Simulation summary

1. Heusler LiPd2Ge in Fm-3m, (110) surface: r2SCAN WF 4.15 eV
2. BaSi6ON8 in Imm2, (110) surface: r2SCAN (remark: may be polar) surface energy 2.50 J/m²
3. BaCuSeF in P4/nmm: HSE06 calculated bandgap 2.54 eV [experiment: optical gap 3.0 eV (at about 300 K)]
4. Cs$_{24}$Cr$_7$MoO$_{28}$ in P1: r2SCAN+U formation enthalpy -1.87 eV/atom
5. Cu$_2$MgSnTe$_4$ in I$\bar{4}$2m, neutral vacancy on the Te sublattice (V$_{Te}$), Te-rich: r2SCAN+rVV10 formation enthalpy 1.96 eV
6. Ca$_2$Zn$_2$Te in R$\bar{3}$m, no spin: r2SCAN D$_{calc}$ 4.35 g/cm^3, cohesive energy of the solid 2.73 eV/atom, density of states at the Fermi energy 0.421 per eV per atom
7. La2Ru2U in No. 127: r2SCAN total magnetic moment per atom 0.00 μ_B/atom
8. SrCu$_2$GeS$_4$ in P3$_2$21: r2SCAN static relative permittivity 10.9